DFT results

LDA predicts that a (010) slab of NiSi2P3 (~11 Å thick, indexed on the ordered crystal's axes, outermost P replaced by Sb) has an E_vac − E_F of 4.73 eV. LDA predicts that the InSc2Y2N5 (100) surface in C2/m (t_film = 9.4 Å) has a surface energy γ of 3.06 J/m². GGA-PBEsol gives B1 GaN a V/N of 9.4 Å³/atom. In experiments on GaN (P63mc), the volume is 11.52 Å³/atom (diffraction). GGA-PBE gives the HfTiCN (11-20) surface in R3m (t_film = 7.8 Å) (remark: doubtful: it includes the strain energy of another functional's geometry) a surface energy γ of 3.18 J/m². vdW-DF-cx gives the neutral P self-interstitial in In4N3P in P-43m (32-atom supercell, referenced to the pure elements) (remark: doubtful: it includes the strain energy of another functional's geometry) a formation enthalpy of 1.58 eV. r²SCAN gives Cs2CdPbBr6 in P4/mmm an E_mix (ref. CsPbBr3 and CsCdBr3, both Pm-3m) of 1.913 meV atom⁻¹. GGA-PBE gives the hcp Pb (0001) surface in P6_3/mmc (t_film = 8.8 Å) an E_vac − E_F of 3.94 eV. In experiments on Pb (Fm-3m), the work function is 4 eV (value at 0 K). r²SCAN+D3(BJ)-ATM gives the ThGeO4 (001) surface in I4_1/a (t_film = 5.7 Å) an IP of 6.89 eV.